Computed values

With r2SCAN+D3(BJ)-ATM, we obtain for the Ti5Se4 (101) surface (I4/m, #87) (film thickness 9.7 Å) a density of states N(E) averaged over approximately EF ± 0.2 eV of 0.868 states/eV per atom.
With GGA-PBEsol, we obtain for a neutral missing magnesium atom (site 4 of 7) in Mg14NiSn (Amm2, #38) (supercell of 32 atoms) a density of states N(E) averaged over approximately EF ± 0.4 eV of 0.407 states/eV per atom.
Calculations on a 2D form of LaPtI (P-3m1, #164) (2L) with r2SCAN+D3(BJ) yield a CBM depth below vacuum of 3.96 eV.
Calculations on ordered Cs2SnBr1.5Cl0.5I2 (C2/m, #12) with DFT-LDA yield a V/N of 41.2 Å3/atom.
Calculations on the MgNi4As2 (001) surface (P4_2/mnm, #136) (film thickness 5.5 Å) with HSE06 hybrid DFT yield a density of states N(E) averaged over approximately EF ± 0.2 eV of 0.625 states/eV per atom.
With vdW-DF-cx, we obtain for a (001) slab of Ni4Al (thickness of about 7 Å, with substitution of the outermost Al by In) a work function Φ of 4.50 eV.
Calculations on the Rh2CuAl (110) surface (Fm-3m, #225) (film thickness 8.3 Å) with r2SCAN meta-GGA yield a density of states N(E) averaged over approximately EF ± 0.2 eV of 0.828 states/eV per atom.
With mBEEF, we obtain for a neutral missing tungsten atom (site 1 of 2) in W2Ru3Co3 (P-6m2, #187) (24-atom supercell, referenced to the pure elements) (remark: doubtful: it includes the strain energy of another functional's geometry) a formation energy E_f of 2.63 eV.
With r2SCAN+D3(BJ)-ATM, we obtain for La4RhO7 (C2/m, #12) a density of states N(E) averaged over approximately EF ± 0.4 eV of 0.290 states/eV per atom.
As measured, undoped Cd0.8Zn0.2Te (alloy, F-43m) has a band gap of 1.57 eV (300 K, optical transmission cut-on). With HSE06 hybrid DFT, we obtain for a neutral missing tellurium atom (next to 4 Cd) in ordered Cd0.8Zn0.2Te (I-4, #82) (supercell of 30 atoms) a calculated largest energy gap near the Fermi level of 1.896 eV and a calculated highest occupied to lowest unoccupied eigenvalue gap of 1.896 eV.
With r2SCAN+SOC, we obtain for niobium incorporated on the hafnium sublattice in hexagonal hafnium diboride (1 out of 8) a substitution energy E_sub of 0.92 eV.
Calculations on germanium incorporated on the boron sublattice in CsBC4N4 (C2/c, #15) (1 out of 4) with GGA-PBEsol (remark: doubtful: the cell isn't fully relaxed) yield a substitution energy E_sub of 4.39 eV.
With r2SCAN meta-GGA, we obtain for the (001) surface of Nb2W (I4/mmm) (19.4 Å film) a density of states N(E) averaged over approximately EF ± 0.2 eV of 0.983 states/eV per atom.
Calculations on the Pd3In (0001) surface (P6_3/mmc, #194) (film thickness 20.4 Å) with WC yield a calculated energy gap of 0.00 eV.
With GGA-PBEsol, we obtain for a (110) film of CrRh4 (about 13 Å thick ({210} on the underlying cubic axes), with Ir for the outermost Rh) a density of states N(E) averaged over approximately EF ± 0.2 eV of 1.306 states/eV per atom, a spin polarization near the Fermi level of 14.65 % and a highest spin moment of any atom of 1.385 μ_B.
Calculations on the (11-20) surface of BaTlAs (P3m1) (4.6 Å film) with optB88-vdW (remark: doubtful: it includes the strain energy of another functional's geometry) yield an E_surf of 0.57 J m⁻².
With r2SCAN-L, we obtain for Ca2LaAg2Al7 (R-3m, #166) (remark: doubtful: it includes the strain energy of another functional's geometry) a Ca3Ag2Al7–La3Ag2Al7 mixing energy (R-3m endmembers as reference) of -1.210 meV/atom.
Calculations on silver incorporated on the copper sublattice in NpCu2Ge2 (I4/mmm, #139) (1 out of 10) with GGA-PBEsol yield a unit-cell edge length a of 4.014 Å, a lattice parameter c of 10.30 Å, a mean dopant–neighbour distance over the 4 closest atoms of 2.520 Å and a ΔV/V (per-atom volumes) of 1.734 %.
Calculations on Nb4AlC3 (P63/mmc) with PBEsol+DMFT yield a maximum PM-phase persistent d-shell moment of 0.063 μ_B and a maximum instantaneous local moment of a d shell of 1.694 μ_B.
With HISS, we obtain for the (100) surface of MgBiS2Br (C2/m) (18.9 Å film) a calculated energy gap of 2.33 eV.
Calculations on bismuth incorporated on the tantalum sublattice in TaPd (P4/nmm, #129) (1 out of 16) with r2SCAN meta-GGA yield a substitution energy E_sub of 1.43 eV.
With rVV10, we obtain for mercury incorporated on the cadmium sublattice in Cd2SnBr6 (C2/m, #12) (1 out of 8) a substitution energy E_sub of 1.39 eV.
With optB88-vdW, we obtain for the (110) surface of TiNb2 (I4/mmm) (11.5 Å film) a calculated energy gap of 0.00 eV.
With HSE06 hybrid DFT, we obtain for the CsNaMgO2 (001) surface (C2/c, #15) (film thickness 9.7 Å) a calculated direct gap Eg,dir of 2.709 eV.